First-principles data

LaCuSiTe4 [Cc] | HSE06+D3 | theoretical min. direct gap: 1.54 eV | density: 6.13 g/cc
GaC [P21/c] | r²SCAN+rVV10 | cell volume per atom: 14.6 Å^3/atom
spinel V₂LiO₄, bands: r2scan, kelvin: 600 | r²SCAN+DMFT on the frontier bands at 600 K | z component of the instantaneous local moment in frontier-band DMFT: 1.45 Bohr magnetons
PbPdNd₂ [P2₁/m] | r2SCAN | cell volume per atom: 28.3 Å^3/atom
NiCuAuSe [I4/mmm] | r²SCAN+rVV10 | total magnetic moment per atom: 0.00 μ_B/atom
Sr3LaFe4Zn4As8 [P4mm] | r2SCAN | cell volume per atom: 20.5 Å^3/atom
GaVTi₂ [F4̄3m], (210)-oriented surface | r2SCAN (remark: perhaps lowered by a distortion) | surface energy: 1.87 J/m2
Ti2Ni4P3 [Amm2] | r²SCAN+rVV10 | E_f: -0.93 eV atom⁻¹
Ba3Ru2P4 [Pnma] | r2SCAN | E_f: -0.95 eV atom⁻¹
Sn₂ZnAu₂Cu₂Ni₂Ba [P2₁/m] | r2SCAN | total magnetic moment per atom: 0.00 μ_B/atom
FeRbO₂ [P2₁/c] | r²SCAN+U | max. atomic moment: 3.68 Bohr magnetons | volume magnetization μ0M: 0.00 T | lowest energy among non-FM spin configurations, referenced to FM: -328 meV per magnetic atom [experiment: FeRbO2 (Pbca): ordered moment 3.925 μB (for Fe, neutron powder diffraction)]
RuFeTaSi [F4̄3m] | r2SCAN | max. atomic moment: 1.77 Bohr magnetons | volume magnetization μ0M: 0.00 T | spin polarization ratio at the Fermi energy (absolute value): 0.00 % | lowest energy among non-FM spin configurations, referenced to FM: -105 meV per magnetic atom
ScPS₄ [P1̄] | r²SCAN+rVV10 | total magnetic moment per atom: 0.00 μ_B/atom
LaB3O6 [C2/c] | r²SCAN+rVV10 | E_f: -3.02 eV atom⁻¹
Ir₂MnW [Pmm2] | r2SCAN | shear modulus G: 126 GPa | elastic modulus: 327 GPa
RuO₇N₂ [P2₁/c] | r²SCAN+rVV10 | max. atomic moment: 0.49 Bohr magnetons | volume magnetization μ0M: 0.00 T | lowest energy among non-FM spin configurations, referenced to FM: -40 meV per magnetic atom
Ti₂YO₅ [C2/c] | r²SCAN+U | cell volume per atom: 12.6 Å^3/atom
RuNaO₂F₂ [P4̄2₁c] | r2SCAN | density: 4.42 g/cc | energy above the convex hull of competing phases: 57 meV/atom | cohesive energy of the solid: 4.34 eV atom⁻¹
RuSb [Pnma], (011)-oriented surface | r2SCAN | work function: 4.80 eV
CmPS3 [P21/m] | HSE06+D3 | theoretical band gap: 2.00 eV
MoAg₄O₄ [P2/c], no spin | r2SCAN | E_f: -1.00 eV atom⁻¹
BiGeRuO7 [C2221] | r²SCAN+rVV10 | total magnetic moment per atom: 0.00 μ_B/atom
Cd₅Te₄Se [P3m1] | r²SCAN+rVV10 | cell volume per atom: 33.3 Å^3/atom
InPdCoSc [P4/nmm] | r²SCAN+rVV10 | bulk modulus B: 125 GPa